Q: What does hybrid DFT (HSE06) give for FeCoNi2 in P4/mmm (+2% biaxial strain in the (001) plane, other dimensions held)?
A: The calculated Eg is 0.0 eV.

Task: estimate the DD-r²SCANH result for tetragonal F3 K1 Li2 in I4/mmm, tetragonal.
Answer: calculated Eg^dir 13.58 eV

Q: What does MACE-MPA-0 (machine-learned potential) give for cubic K2 Nb1 O6 Ti1 in Fm-3m, cubic?
A: The mean atomic volume is 13 Å³ per atom.

Task: estimate the TASK result for rhombohedral Mg4 S1 Se2 Te1 in R3m, rhombohedral.
Answer: orientationally averaged effective hole mass (harmonic average) 0.564 mₑ

Task: estimate the DFT (r2SCAN) result for cubic Co1 Ge1 Mn2 in F-43m, cubic (remark: doubtful: the run may have ended in a false, metastable or unconverged electronic or spin state).
Answer: cell parameter a 5.951 angstrom, ρ_calc 7.610 g/cc and average nearest-neighbour interatomic distance 2.577 angstrom
As measured, it has a = 5.8 Å (polycrystal, powder XRD).

Q: What does DFT (PBEsol) give for trigonal Li1 Rh1 S2 in P-3m1, trigonal (remark: doubtful)?
A: The orientationally averaged electronic relative permittivity εr,∞ is 14.66 and the long-wavelength index of refraction (isotropic average) is 3.829.

Q: What does r²SCAN+rVV10 give for Ni3ZnAl2 in P4/mmm?
A: The formation energy is -0.5 eV atom⁻¹.

Task: estimate the DFT-LDA result for Cd3Hg3Se5Te in P3m1 (-0.5% biaxial strain in the (10-10) plane).
Answer: calculated Eg 0.0 eV

Task: estimate the DFT (r2SCAN) result for rhombohedral F6 Tl1 V1 in R-3m, rhombohedral.
Answer: conduction-band effective mass 2.93 mₑ

Q: What does GAM give for hexagonal Cl1 F2 Li1 in P63/mmc, hexagonal?
A: The formation energy is -1.6 eV atom⁻¹.

Task: estimate the PET-OMat-S (machine-learned potential) result for Cs2HgSiSe4 in I-42m.
Answer: lowest ω_opt(Γ) (< 0 if imaginary) 23.39 cm^-1

Q: What does DFT (r2SCAN) give for wurtzite CdSe in P63mc, hexagonal (at 1 GPa)?
A: The cell parameter a is 4.316 angstrom, the c is 7.042 angstrom, the ρ_calc is 5.595 g/cc, the average nearest-neighbour interatomic distance is 2.641 angstrom, the shortest Se–X distance (X in the first shell) is 2.641 angstrom and the longest center-to-vertex distance in the Se coordination polyhedron is 2.646 angstrom.
As measured, CdSe (cadmoselite, wurtzite type, P63mc) at ambient pressure has a density of 5.66 g/cm³ (X-ray density). As measured, CdSe (wurtzite, P63mc) at ambient pressure has a = 4.299, c = 7.011 Å.